We ran PET-OMAD-S (machine-learned potential) on ordered MgAl0.5In1.5Se4 (R-3m) and found that its shear modulus (Hill average) is 14.03 GPa, its Young's modulus (Hill average) is 38.90 GPa, its highest zone-centre vibration of the computed cell is 291.0 cm⁻¹, its energy of mixing from MgAl2Se4 and MgIn2Se4 in the Fd-3m structure is 7.476 meV/atom, its Poisson's ratio (Hill average) is 0.387 and its longitudinal speed of sound in a polycrystal is 3.882 km/s.
We ran r2SCAN on Sr4Zr3PbO12 (P-1) and found that its mean distance from Pb to its 6 nearest neighbours is 2.160 Å.
When CaMgTe2 (R-3m) (-2.4% biaxial strain in the (0001) plane) is calculated with HSE06, the computed smallest direct gap is 3.143 eV.
We ran rev-vdW-DF2 on wurtzite InAs and found that its lowest optical phonon at the zone centre (negative if imaginary) is 45.86 cm⁻¹.
We ran r2SCAN on ordered Cd0.2Hg0.8Se0.8Te0.2 (Imm2) and found that its volume is 30.6 Å³ per atom.
When La3AgN3 (P4/mmm) is calculated with BEEF-vdW, the density of states within about 0.2 eV of the Fermi level is 0.373 states/eV per atom.
Experimentally, GaAl2N3 (alloy, P63mc) has a band gap of 4.87 eV (film, optical transmittance and reflectance). When GaAl2N3 (Immm) (uniaxial strain ε = -1.6% along [010]) is calculated with HSE06, the computed smallest direct gap is 4.201 eV.
When Y2In2S (R-3m) (ε_biax = -1% in the (0001) plane) is calculated with PBEsol (remark: without LO-TO splitting), the top optical phonon is 332 cm⁻¹.
We ran HSE06 on Y3Au2In (P4/mmm) (ε_biax = -2% in the (100) plane) and found that its computed band gap is 0.00 eV.
We ran r2SCAN on Sc3Ir2Cu (P4/mmm) and found that its resistivity from phonons at 300 K (in the basal plane) is 14.90 μΩ cm, its resistivity from phonons at 300 K (along c) is 9.566 μΩ cm, its electron-phonon coupling constant λ is 0.272 and its electrons' mean free path at 300 K is 14.48 nm.
When Pb4ZnS3Se2 (I4mm) is calculated with r2SCAN, the hole mass (harmonic mean over directions) is 0.670 m_e.
We ran MS-PBEl on VO3 (R-3m) (remark: doubtful: it includes the strain energy of another functional's geometry) and found that its energy of formation is -1.58 eV per atom.
When W2IrRu (P4/mmm) is calculated with PBEsol, the energy of formation is -0.12 eV per atom.
We ran HSE06 on BeZn4S5 (I-4m2) and found that its lowest optical phonon at the zone centre (negative if imaginary) is 72.60 cm⁻¹.
We ran MACE-MPA-0 (machine-learned potential) on Cu2CdSnSeS3 (Cm) and found that its bulk modulus is 57 GPa.
When SrPbAlTaO6 (F-43m) is calculated with PBEsol, the mean electronic relative permittivity is 5.486, the mean lattice thermal conductivity at 300 K is 3.929 W/(m K), the mean lattice thermal conductivity at 300 K with a single isotope of each element is 3.933 W/(m K), the long-wavelength refractive index (mean over directions) is 2.342 and the birefringence (extraordinary less ordinary index) is 0.000.